Compound  Space group  System  Theory  Volume [Å³/atom]  measured
Sr2CuTeO6  I4/m  -  PBEsol  12.5  volume 12.49 Å³/atom (diffraction)
rhombohedral NaAuBr2  R-3m  at 0.5 GPa  r2SCAN  24.8  -